Calculated properties

MnCd3Te4 (Pmm2) (+4.5% biaxial strain parallel to (001), zero out-of-plane strain) was studied in r2SCAN+rVV10, where its net magnetic moment equals 0.00 μB per atom.

W3ReSe8 (P-6m2) (+1.6% uniaxial strain along [11-20]) was studied in DFT-LDA, where its net magnetic moment equals 0.00 μB per atom.

Within PBE+U, NiCoRb3O4 (Cmcm) is found to have a net magnetic moment of 0.22 μB per atom.

Within GGA-PBEsol, Co2PtNi (Pmmm) is found to have a net magnetic moment of 1.12 μB per atom.

Ni2Pt3CoFe2 (Pmm2) (+0.5% (001) biaxial strain) was studied in GGA-PBEsol (remark: doubtful), where its net magnetic moment equals 1.26 μB per atom.

VHfO4 (Pc) was studied in GGA-PBE, where its net magnetic moment equals 0.17 μB per atom.

Within HSE, FeAuSe2 (Amm2) is found to have a net magnetic moment of 0.83 μB per atom.

Within GGA-PBE, PtNi (R-3m) (alternating spin-up and spin-down (11-20) planes) is found to have a net magnetic moment of 0.00 μB per atom. In experiments on Ni0.5Pt0.5 (alloy, Fm-3m), the saturation moment per atom is 0.22 μB (average moment per atom).

Within GGA-PBE, clinopyroxene TiNaSi2O6 (uniaxially strained by -1.5% along [100]) is found to have a net magnetic moment of 0.10 μB per atom.

Within GGA-PBEsol, NiCo2Fe (P4/mmm) (+3.6% biaxial strain parallel to (001), zero out-of-plane strain) is found to have a net magnetic moment of 1.62 μB per atom.

Within PBE+U, Ba2CrSeO6 (Fm-3m) is found to have a net magnetic moment of 0.38 μB per atom.

Within GGA-PBE, a two-dimensional (2D) nanosheet of VHfS4 (uniaxial strain εyy = -1.6%, y in-plane and ⊥ shortest lattice vector) is found to have a net magnetic moment of 0.17 μB per atom.